Compound & Space group & experiment & Functional & Result \\
\hline
tetragonal FeTi$_2$Hf$_8$Sb$_5$ & I422 & - & r²SCAN & magnetic moment 0.13 μB per atom \\
tetragonal InFeTeO$_6$ & P4$_2$nm & - & r2SCAN+U & basal-plane hole effective mass 1.9 m_0; hole effective mass along c 2.3 m_0 \\
cubic VSnCs$_2$Br$_6$ & Fm-3m & - & r2SCAN+U+rVV10 & electron effective mass m$_n$* (density of states) 3.5 m_0; N$_C$ (300 K) 1.6e+20 per cm³; energy separation to the next conduction band of the same spin 0.00 eV; effective hole mass 14 m_0; m*$_{DOS}$,h 17 m_0; effective valence band density of states (300 K) 1.7e+21 per cm³ \\
pyroxene MnNaGe$_2$O$_6$ & - & ordered moment = 1.92 μB (for Mn, 3 K, neutron powder diffraction) & HSE & max. abs. magnetic moment per Mn atom (within atomic spheres) 3.35 μ_B \\
triclinic C$_{15}$H$_{18}$N$_2$O & P1 & - & r2SCAN+rVV10 & average C Bader charge 0.16 e; average H Bader charge 0.06 e; average O Bader charge -1.08 e; average N Bader charge -1.21 e \\
monoclinic C$_{22}$H$_{14}$Cl$_2$F$_4$N$_6$O$_2$Zn & C2 & - & r2SCAN+rVV10 & mean atomic volume 10.7 Å^3/atom \\
monoclinic BiRhSb & P2$_1$/c & - & r²SCAN & reflectivity (450 nm) 56 %; reflectivity (550 nm) 55 %; reflectivity (633 nm) 53 %; reflectivity (650 nm) 53 % \\
monoclinic Ca$_2$SiF$_8$ & C2/m & - & r²SCAN & C$_{44}$ 22.6 GPa; C$_{55}$ 57.0 GPa; C$_{66}$ 9.8 GPa; C$_{15}$ -9.7 GPa; C$_{25}$ 13.3 GPa; C$_{35}$ -5.9 GPa \\
WPd6Cu5 & Cmmm & - & r²SCAN & DOS(E$_F$) 0.46 per eV per atom \\
cubic Sn$_2$La$_6$CO & Fm-3m & - & r²SCAN & real part ε$_1$ of the complex permittivity for 633 nm light 6.4; imaginary relative permittivity (2nk) at 633 nm 15 \\
B1 caesium chloride & - & CsCl (Pm-3m): bulk modulus = 18.01 GPa & r2SCAN+rVV10 & bulk modulus B$_0$ 16 GPa \\
cubic Al$_3$Fe$_5$ & Im-3m & - & r²SCAN & Fe–Al nearest-neighbor distance 2.53 Å; Fe–Fe nearest-neighbor distance 2.53 Å \\
cubic Pt$_2$B & Fm-3m & - & r²SCAN & Fermi-level DOS including spin-orbit effects 0.25 per eV per atom; cohesion energy calculated with SO coupling 5.70 eV/atom \\
monoclinic Cr$_4$CuO$_{12}$ & C2 & - & r2SCAN+U & ⟨V$_{Bader}$⟩(Cu) 9.4 Å³; ⟨V$_{Bader}$⟩(Cr) 7.4 Å³; ⟨V$_{Bader}$⟩(O) 15.9 Å³ \\
hexagonal vanadium(II) sulfide (VS) & P-6m2 & - & r²SCAN & magnetic moment 0.00 μB per atom \\
trigonal SnGa$_5$Y$_3$O$_{14}$ & P321 & - & r²SCAN & bulk/shear modulus ratio 4.19; P-wave velocity V$_P$ 5.88 km s⁻¹; shear sound velocity 2.50 km s⁻¹; Debye-averaged speed of sound 2.83 km s⁻¹; T$_{Debye}$ 365 K; minimum lattice thermal conductivity κ$_{min}$ 1.1 W/(m K) \\
monoclinic GaRh$_2$P & P2$_1$/c & - & r²SCAN & reflectivity (450 nm) 48 %; reflectivity (550 nm) 49 %; reflectivity (633 nm) 48 %; reflectivity (650 nm) 48 % \\
Ta4AlSiC2 & P-6m2 & - & r²SCAN & bare plasma frequency ω$_{pl}$ 4.25 eV; rms band velocity at the Fermi level 5.90 ×10⁵ m/s; ρλ 18.0 ×10⁻¹⁶ Ω m²; minimum plasma energy ħω_p 1.53 eV; maximum Drude plasma frequency 5.09 eV; product of bulk resistivity and mean free path (ρ$_{0λ}$) along the optimal axis 12.6 ×10⁻¹⁶ Ω m² \\
BaTeSe & Imm2 & - & r2SCAN+rVV10 & wavelength of the reflectance dip 480 nm; reflectivity at the bottom of the spectral dip 26 % \\
triclinic lithium aluminum molybdate (LiAlMo$_2$O$_8$) & P-1 & - & r²SCAN & C$_{45}$ -4.3 GPa; C$_{46}$ -6.9 GPa; C$_{56}$ 3.6 GPa \\
monoclinic CuNaF$_5$ & C2/c & - & r²SCAN & magnetic moment 0.00 μB per atom \\
tetragonal RhRuScY & P4mm & - & r²SCAN & principal component of the electric field gradient at the ruthenium site 2.41 ×10²¹ V/m²; asymmetry parameter of the electric field gradient at Ru 0.00; magnitude of the Ru quadrupole coupling constant 26.8 MHz; highest NQR transition frequency for Ru 8.03 MHz; principal component of the electric field gradient at the rhodium site -1.52 ×10²¹ V/m²; asymmetry parameter of the electric field gradient at Rh 0.00 \\
orthorhombic C$_{12}$H$_{16}$N$_6$Zn & Fddd & - & HSE & theoretical direct gap E$_g$^dir 4.13 eV; theoretical band gap including spin-orbit coupling 4.12 eV \\
CsTlUCl6 & P-31c & - & HSE & theoretical band-gap energy 3.18 eV \\
cubic Ni$_4$TiSc & F-43m & - & r²SCAN & real part ε$_1$ of the complex permittivity for 633 nm light -21; imaginary relative permittivity (2nk) at 633 nm 23 \\
monoclinic Ta$_2$MnZnO$_8$ & C2 & - & r2SCAN+U & m$_e$*[001] 7.4 m_0; effective mass of electrons along the crystallographic b axis 21 m_0 \\
AgPdSe2 & R-3m & - & r²SCAN & ρλ product along the least favorable axis 18.0 ×10⁻¹⁶ Ω m² \\
monoclinic PaS$_4$I & P2$_1$/m & - & r2SCAN+rVV10 & energy separation ΔE to the next valence band 0.30 eV \\
orthorhombic ZnLi$_2$N$_2$H$_2$ & Pbcn & - & r2SCAN with spin–orbit coupling & spin splitting ΔE$_{VB}$ 0.00 meV; valence-band spin-splitting strength α$_v$ 0.00 eV Å; conduction-band spin splitting Δ$_c$ 0.00 meV; conduction-band spin-splitting constant α 0.00 eV Å \\
monoclinic ScB$_3$O$_6$ & C2 & - & r2SCAN shifted to the HSE06 gap & optical absorption edge at 1 μm⁻¹ (direct transitions only) 6.65 eV; theoretical offset of the absorption onset above the band gap 0.43 eV; optical absorption edge at 10 μm⁻¹ (direct transitions only) 6.87 eV; direct optical absorption coefficient α at λ = 589 nm 0.00 per μm; maximum theoretical PV efficiency for a 0.5-micrometer-thick absorber (direct absorption only) 0.0 % \\
orthorhombic RhRbCs$_2$O$_2$ & Pnnm & - & r2SCAN+rVV10 & Rh–O nearest-neighbor distance 1.89 Å; Cs–O nearest-neighbor distance 2.90 Å; Rb–O nearest-neighbor distance 3.00 Å \\
rhombohedral GaInMgO$_4$ & R3m & - & r²SCAN & basal-plane hole effective mass 4.1 m_0; hole effective mass along c 4.2 m_0 \\